Simulation summary

SiO2 (P212121), +1.5% biaxial strain in the (100) plane
functional: PBEsol+D3
theoretical minimum direct band gap: 6.119 eV
experimental value: unstrained SiO2 (P42/mnm): optical gap = 8.75 eV (single crystal, 290 K, optical absorption threshold)

trigonal lithium calcium aluminium fluoride (LiCaAlF6) (P312, no. 149)
functional: DFT-LDA
theoretical minimum direct band gap: 7.684 eV
experimental value: LiCaAlF6 (P-31c): optical gap = 10.7 eV (optical absorption edge)

wurtzite gallium mononitride (P6_3mc, no. 186), +3% biaxial strain in the (0001) plane, other dimensions held
functional: GW (G₀W₀@PBE)
theoretical minimum direct band gap: 2.543 eV
experimental value: unstrained GaN (wurtzite, P63mc): band gap = 3.4 eV (optical)

monoclinic Sn2GeSiO8 (P2/m, no. 10), +0.75% biaxial strain in the (001) plane
functional: HSE06@PBE
theoretical minimum direct band gap: 2.837 eV

cubic HfO2 (Fm-3m)
functional: HSE06@PBE
theoretical minimum direct band gap: 5.625 eV
experimental value: HfO2 (phase not stated): smallest direct gap = 5.9 eV

monoclinic YGaSc2In2N6 (C2, no. 5), at 2 GPa
functional: DFT-LDA
theoretical minimum direct band gap: 1.652 eV

tetragonal RbAgO (P4/nmm, no. 129), on the lattice of RbKO
functional: PBEsol+D3(BJ)
theoretical minimum direct band gap: 0.674 eV

tetragonal Hf2ZrTiO8 (I-4, no. 82), -1.2% biaxial strain in the (100) plane
functional: HSE06 hybrid DFT
theoretical minimum direct band gap: 5.290 eV